DFT results

formula & space group & system & method & remark & result & experimental value \\
\hline
cadmium beryllium selenide CdBeSe$_{2}$ & Pna2$_{1}$ & - & HSE06 hybrid DFT & - & computed smallest valence-to-conduction band separation at the same k-point 2.83 eV; ρ 5.23 g/cm^3; decomposition energy (negative if stable) 32 meV atom⁻¹ & - \\
Cs9In5Si7O26 & R3 & - & r²SCANh & - & computed smallest valence-to-conduction band separation at the same k-point 1.74 eV; ρ 4.81 g/cm^3; decomposition energy (negative if stable) 102 meV atom⁻¹ & - \\
BCNF4 & Pnma & - & HSE06+D3 & - & computed smallest valence-to-conduction band separation at the same k-point 9.35 eV; ρ 2.03 g/cm^3; decomposition energy (negative if stable) 286 meV atom⁻¹ & - \\
terbium hydride TbH$_{3}$ & Pm-3n & - & HSE06 hybrid DFT & 4f levels left out & computed smallest valence-to-conduction band separation at the same k-point 0.35 eV & - \\
SrMgMo2N4 & P-3m1 & - & HSE06 hybrid DFT & - & computed smallest valence-to-conduction band separation at the same k-point 1.98 eV & - \\
zirconium oxide ZrO$_{2}$ & P4/nmm & - & HSE06 hybrid DFT & - & computed smallest valence-to-conduction band separation at the same k-point 4.27 eV & ZrO2 (monoclinic, P21/c): smallest direct gap = 5.3 eV (electron energy loss spectroscopy) \\
magnesium tantalum oxide Mg$_{3}$TaO$_{5}$ & P1 & - & r2SCAN meta-GGA & - & computed smallest valence-to-conduction band separation at the same k-point 1.97 eV & - \\
LiAsF$_{6}$ & R-3 & - & HSE06 hybrid DFT & - & computed smallest valence-to-conduction band separation at the same k-point 8.46 eV & - \\
zirconium titanium nitride ZrTi$_{2}$N$_{4}$ & C2/c & - & r2SCAN meta-GGA & - & computed smallest valence-to-conduction band separation at the same k-point 1.04 eV & - \\
SrPbSb$_{2}$O$_{8}$ & P-1 & - & HSE06 hybrid DFT & - & computed smallest valence-to-conduction band separation at the same k-point 1.78 eV & - \\
B$_{14}$Se$_{5}$ & Cm & - & HSE06 hybrid DFT & - & computed smallest valence-to-conduction band separation at the same k-point 3.11 eV; computed band gap including spin-orbit coupling 2.90 eV & - \\
NiAs-type FeS & P63/mmc & - & r²SCAN+rVV10 & - & computed smallest valence-to-conduction band separation at the same k-point 0.52 eV & FeS (P-62c): band gap = 0.1 eV (p-type) \\
cesium mercury phosphide Cs$_{4}$HgP$_{2}$ & R-3m & - & HSE06 hybrid DFT & - & computed smallest valence-to-conduction band separation at the same k-point 1.81 eV; computed band gap including spin-orbit coupling 1.48 eV & - \\
Ba$_{3}$Cd$_{2}$Sc$_{2}$P$_{2}$O$_{5}$ & I4/mmm & - & HSE06 hybrid DFT & - & computed smallest valence-to-conduction band separation at the same k-point 2.17 eV & - \\
Cs$_{2}$AgBi intermetallic & Cmcm & - & HSE06 hybrid DFT & - & computed smallest valence-to-conduction band separation at the same k-point 1.46 eV; computed band gap including spin-orbit coupling 1.16 eV & - \\
chromium tungsten oxide Cr$_{2}$W$_{2}$O$_{9}$ & C2/c & - & HSE06 hybrid DFT & - & computed smallest valence-to-conduction band separation at the same k-point 1.68 eV & - \\
yttrium cobalt vanadium nitride Y$_{2}$CoVN$_{4}$ & C2 & - & r2SCAN meta-GGA & - & computed smallest valence-to-conduction band separation at the same k-point 0.78 eV & - \\
B$_{8}$O$_{3}$S$_{6}$ & C2 & - & HSE06 hybrid DFT & - & computed smallest valence-to-conduction band separation at the same k-point 3.93 eV & - \\
Ba$_{2}$AuBi intermetallic & Fm-3m & - & HSE06 hybrid DFT & - & computed smallest valence-to-conduction band separation at the same k-point 1.16 eV; computed band gap including spin-orbit coupling 0.56 eV & - \\
Ag$_{3}$(HSeO$_{4}$)(SeO$_{4}$) & Cc & - & HSE06 hybrid DFT & - & computed smallest valence-to-conduction band separation at the same k-point 2.88 eV & - \\
K$_{3}$Ta$_{2}$TcO$_{8}$F & Cmmm & - & HSE06 hybrid DFT & - & computed smallest valence-to-conduction band separation at the same k-point 2.56 eV & - \\
InVO4 & P21/m & no spin & r2SCAN meta-GGA & - & computed smallest valence-to-conduction band separation at the same k-point 2.29 eV & - \\
copper zirconium oxide CuZr$_{2}$O$_{5}$ & P-1 & - & r2SCAN meta-GGA & - & computed smallest valence-to-conduction band separation at the same k-point 0.88 eV & - \\
ClF·HF & P2$_{1}$ & - & HSE06 hybrid DFT & - & computed smallest valence-to-conduction band separation at the same k-point 4.07 eV & - \\
YBiOS2 & P4/nmm & - & HSE06 hybrid DFT & - & computed smallest valence-to-conduction band separation at the same k-point 1.14 eV & - \\
palladium aluminum oxide PdAl$_{2}$O$_{4}$ & P-1 & - & r2SCAN meta-GGA & - & computed smallest valence-to-conduction band separation at the same k-point 0.79 eV & - \\
La$_{2}$SbO$_{5}$ & P-1 & - & r²SCAN+rVV10 & - & computed smallest valence-to-conduction band separation at the same k-point 3.19 eV & - \\
Sr$_{2}$MoOS$_{3}$ & P-1 & - & r2SCAN meta-GGA & - & computed smallest valence-to-conduction band separation at the same k-point 0.23 eV & - \\
magnesium vanadium oxide Mg$_{4}$VO$_{5}$ & R-3m & - & HSE06 hybrid DFT & - & computed smallest valence-to-conduction band separation at the same k-point 3.37 eV; ρ 4.03 g/cm^3; decomposition energy (negative if stable) -3 meV atom⁻¹ & - \\
NiFe$_{2}$SiO$_{6}$ & P-1 & - & r²SCAN+U & - & computed smallest valence-to-conduction band separation at the same k-point 2.49 eV & - \\
cubic antiperovskite Ca$_{3}$PN & - & - & HSE06 hybrid DFT & - & computed smallest valence-to-conduction band separation at the same k-point 1.63 eV & - \\
magnesium aluminum oxide Mg$_{7}$Al$_{22}$O$_{40}$ & Cm & - & HSE06 hybrid DFT & - & computed smallest valence-to-conduction band separation at the same k-point 5.60 eV & - \\